DFT results

At the PET-OMat-S (machine-learned potential) level, CuPt-ordered Ga2AsSb shows a ΔHf of -0.21 eV/atom. At the GGA-PBEsol level, MgScGaO4 in R3m shows a ΔHf of -2.79 eV/atom. According to r²SCAN, NbWO4 in Pmn21, #31 (remark: doubtful: it includes the strain energy of another functional's geometry) has a ΔHf of -2.30 eV/atom. Experimentally, Si3N4 (β, P63) has a formation enthalpy of -827.8 kJ/mol. At the SevenNet-0 (machine-learned potential) level, willemite-II Si3N4 in I-43d shows a ΔHf of -1.06 eV/atom. When ZnSe (α, F-43m) is measured, the formation enthalpy is -164.5 kJ/mol, or -0.8525 eV/atom (298.15 K, vapour pressure). At the r²SCAN level, 4H-ZnSe in P63mc shows a ΔHf of -0.84 eV/atom. According to r2SCAN+rVV10, NaGaS2 in P-6m2, #187 (remark: doubtful: it includes the strain energy of another functional's geometry) has a ΔHf of -0.34 eV/atom. At the PET-OMat-S (machine-learned potential) level, MnCoPt6 in P4mm, #99 shows a ΔHf of -0.21 eV/atom. According to WC, TaSbO5 in I4mm, #107 has a ΔHf of -1.81 eV/atom. According to TPSS, InSbTe3 in R3m, #160 (remark: doubtful: it includes the strain energy of another functional's geometry) has a ΔHf of -0.18 eV/atom. At the PBE+U level, Eu2PtNi4B3 in P4/mbm, #127 shows a ΔHf of -0.20 eV/atom. Measurements on Ge3N4 (phase not stated) find a formation enthalpy of -15.7 kcal/mol, or -0.0973 eV/atom (298 K). At the PW91 level, alpha-germanium(IV) nitride (remark: doubtful: it includes the strain energy of another functional's geometry) shows a ΔHf of 0.01 eV/atom. Measurements on Ce3Al (P63/mmc) find a formation enthalpy of -108 kJ/mol, or -0.2798 eV/atom (powder, 300 K, direct isoperibol calorimetry). According to r²SCAN, Ce3Al in P63/mmc, #194 (remark: doubtful: it includes the strain energy of another functional's geometry) has a ΔHf of -0.21 eV/atom. At the GGA-PBE level, Pb2TiMnO6 in P4/mmm, #123 shows a ΔHf of -1.85 eV/atom. At the MACE-MPA-0+D3(BJ) (machine-learned potential) level, ScInO3 in R3c shows a ΔHf of -2.76 eV/atom. According to LDA, Al2PAs in P-4m2 has a ΔHf of -0.56 eV/atom. According to GGA-PBEsol, In3AlP4 in R3m, #160 has a ΔHf of -0.28 eV/atom. At the MACE-MPA-0 (machine-learned potential) level, tin monocarbide (SnC) in P3m1, #156 shows a ΔHf of 0.73 eV/atom. According to r2SCAN+rVV10, AgAlW2O8 in P2/c, #13 (remark: doubtful: it includes the strain energy of another functional's geometry) has a ΔHf of -2.29 eV/atom. At the PBE+U level, Ca3MnNb2O9 in P-3m1, #164 shows a ΔHf of -3.02 eV/atom. At the optB88-vdW level, Ga5P4As in Imm2 (remark: doubtful: it includes the strain energy of another functional's geometry) shows a ΔHf of -0.41 eV/atom. According to GGA-PBEsol, Al3P2As in Imm2 (remark: doubtful: it includes the strain energy of another functional's geometry) has a ΔHf of -0.53 eV/atom. At the SCAN level, cobalt monoboride (CoB) in Pnma, #62 (remark: doubtful: it includes the strain energy of another functional's geometry) shows a ΔHf of -0.32 eV/atom. At the PBE+D3(BJ) level, W2Mo2S3Se5 in P3m1 shows a ΔHf of -0.74 eV/atom. At the PBE+U level, Pb4Hf2V2O13 in Imm2, #44 shows a ΔHf of -2.51 eV/atom. According to RPBE, PbCd2S3 in Cc, #9 (Cc ordering) has a ΔHf of -0.53 eV/atom. At the PET-OMAD-S (machine-learned potential) level, SrGaSb in R3, #146 shows a ΔHf of -0.48 eV/atom. According to GGA-PBE, W2HfSi6 in C2/m has a ΔHf of -0.33 eV/atom. According to PET-OMat-S (machine-learned potential), MnFe4Pt2Pd3 in Pm, #6 has a ΔHf of -0.16 eV/atom. According to GGA-PBEsol, TiAlO3 in R3c has a ΔHf of -2.95 eV/atom. At the GGA-PBEsol level, TiPtNi2Si4 in Pm shows a ΔHf of -0.50 eV/atom. At the RPBE level, PbGe7 in P3m1 shows a ΔHf of 0.11 eV/atom. According to WC, Zr2V3Ni in R-3m, #166 has a ΔHf of -0.14 eV/atom.